When tetragonal Mg₄S₂SeTe in I-42m, No. 121 is calculated with HSE06, the E_form is -1.35 eV atom⁻¹.
When rhombohedral InGa₃AlAs₅ in R3m, No. 160 is calculated with GFN1-xTB (tight binding) (remark: without LO-TO splitting), the highest phonon wavenumber at q = 0 (without LO–TO splitting) is 330 1/cm.
We ran PBEsol on rhombohedral BaMgTe₂ in R-3m, No. 166 and found that its E_form is -1.25 eV atom⁻¹.
When orthorhombic TaNbFe in Imma, No. 74 is calculated with MACE-MPA-0 (machine-learned potential), the Voigt–Reuss–Hill shear modulus is 53.96 GPa, the E_VRH is 148.3 GPa, the isotropic Poisson ratio (VRH) is 0.374, the longitudinal wave speed c_L in a polycrystal is 4.843 km/s, the aggregate shear-wave velocity V_S is 2.173 km/s and the Debye temperature from elastic constants is 289.8 K.
When orthorhombic BaCuInSn₂ in Imm2, No. 44 is calculated with r2SCAN, the average DOS within approximately ±0.2 eV of the Fermi level is 0.277 states/eV per atom, the Drude plasma energy ħω_p averaged over directions is 3.944 eV and the (ρλ)_avg over directions is 24.94 10⁻¹⁶ Ω m².
When tetragonal MoIr₂Zn in P4/mmm, No. 123 is calculated with rMS-RPBEl, the average DOS within approximately ±0.2 eV of the Fermi level is 0.518 states/eV per atom and the mean Fermi velocity ⟨v_F⟩ is 6.284 10⁵ m/s.
When rhombohedral barium manganate(V) (Ba₃Mn₂O₈) in R-3m, No. 166 is calculated with HSE06, the maximum local spin moment is 1.620 μ_B.
We ran r2SCAN on rhombohedral SrCaSSe in R3m, No. 160 (remark: without LO-TO splitting) and found that its highest phonon wavenumber at q = 0 (without LO–TO splitting) is 235 1/cm.
We ran PBEsol on RbKLiRhH6 in P3m1 and found that its minimum optical phonon frequency ω_min at the Γ point (imaginary modes negative) is 63.18 1/cm, its average high-frequency dielectric constant is 3.197 and its directionally averaged long-wavelength refractive index is 1.788.
When CdAt3 in C2 is calculated with r2SCAN, the aggregate shear-wave velocity V_S is 0.742 km/s and the Debye temperature from elastic constants is 67.16 K.
When orthorhombic MgInIBrCl in Pmmm, No. 47 is calculated with HSE06 (remark: doubtful: the cell and its end members may not have kept one structure), the excess enthalpy over a mechanical mixture of P4/mmm MgInBr₂Cl and P4/mmm MgInI₂Cl is 3.289 meV atom⁻¹.
We ran r2SCAN on monoclinic Sr₅CaO₆ in C2/m, No. 12 (remark: without LO-TO splitting) and found that its highest phonon wavenumber at q = 0 (without LO–TO splitting) is 443 1/cm.
When tetragonal CsRbMg₂As₂ in P4mm, No. 99 is calculated with r2SCAN, the volume per atom is 30.0 A^3/atom.
We ran r2SCAN on tetragonal Li₂Be₂PSb in P4mm, No. 99 and found that its volume per atom is 15.5 A^3/atom.
When monoclinic Zn₆SSe₂Te₃ in Pm, No. 6 is calculated with r2SCAN, the volume per atom is 24.9 A^3/atom.
When trigonal GaAl₂P₃ in P3m1, No. 156 (external pressure of 1 GPa) is calculated with GLLB-SC, the calculated direct gap E_g,dir is 3.314 eV.
We ran PBEsol on monoclinic YSc₂AlN₄ in Pm, No. 6 and found that its ε_s is 16.4.
We ran SevenNet-0 (machine-learned potential) on rhombohedral Ca₂Pd₃Si in R-3m, No. 166 (remark: without LO-TO splitting) and found that its highest phonon wavenumber at q = 0 (without LO–TO splitting) is 245 1/cm.
When Mg2SnSiN4 in I-42m is calculated with DD-RSH-CAM, the calculated band gap E_g is 3.33 eV.
When cubic HfPtSi in F-43m, No. 216 (external pressure of 2.5 GPa) is calculated with r2SCAN, the volume per atom is 18.3 A^3/atom. Experimentally, HfPtSi (Pnma) at ambient pressure has a volume of 15.91 Å³/atom (diffraction).
We ran LDA on tetragonal iron(II) sulfide (FeS) in P4/nmm, No. 129 (-1% [100] uniaxial strain) (remark: without LO-TO splitting) and found that its highest phonon wavenumber at q = 0 (without LO–TO splitting) is 437 1/cm.
When LiSrCuF6 in P312 (+2.25% uniaxial strain along [1-100], other dimensions held) is calculated with PBEsol+DMFT, the largest lasting magnetic moment of any d shell in the paramagnetic regime is 1.792 μ_B and the maximum short-time (τ = 0) d-shell moment is 1.840 μ_B.
We ran PBEsol on rhombohedral CdGa₄Sb₄S in R3m, No. 160 (remark: without LO-TO splitting) and found that its highest phonon wavenumber at q = 0 (without LO–TO splitting) is 322 1/cm.
When cubic ScZrF₆ in Fm-3m, No. 225 is calculated with HSE06 (remark: without LO-TO splitting), the highest phonon wavenumber at q = 0 (without LO–TO splitting) is 523 1/cm.
When Si4CGe3 in Amm2 is calculated with PBEsol, the E_form is 0.24 eV atom⁻¹.
We ran mBJ on orthorhombic GeTiO₄ in C222₁, No. 20 (with the lattice vectors of GeSiO₄) and found that its calculated band gap E_g is 5.13 eV.
When rhombohedral magnesium hafnate (MgHfO₃) in R-3, No. 148 is calculated with MACE-MPA-0 (machine-learned potential), the C44 is 65.53 GPa, the highest zone-center phonon frequency of the computed cell is 633.3 1/cm, the isotropic Poisson ratio (VRH) is 0.281, the longitudinal wave speed c_L in a polycrystal is 5.850 km/s, the aggregate shear-wave velocity V_S is 3.230 km/s and the Debye temperature from elastic constants is 470.5 K.
When wolframite nickel tungstate (ε_biax = +1% in the (001) plane) is calculated with HSE06 (remark: not the ground state), the volume per atom is 10.8 A^3/atom. Experimentally, unstrained NiWO4 (P2/c) has a volume of 10.65 Å³/atom (diffraction).
We ran r2SCAN on tetragonal BeZnSnSiP₄ in I-4, No. 82 and found that its harmonic average of the effective mass of holes over crystal directions is 0.257 mₑ.
We ran B3LYP on tetragonal Na₂HgO₂ in I4/mmm, No. 139 and found that its calculated direct gap E_g,dir is 3.469 eV.
When CsNaZn2Sb2 in P-3m1 is calculated with PBEsol (remark: without LO-TO splitting), the highest phonon wavenumber at q = 0 (without LO–TO splitting) is 205 1/cm.
We ran r2SCAN on HP3-silicon disulfide (+2.25% shear, axes [110] and [001]) and found that its ε_s is 7.1.